First-principles data

HSE06+D3(BJ) predicts that triclinic C9H11NO3 (space group P1) (at 2 gigapascals) (remark: doubtful: the cell isn't fully relaxed) has a volume of 8 Å³/atom. Experiment gives C9H11NO3 (P1) at ambient pressure a volume of 9.32 Å³/atom (173 K, diffraction).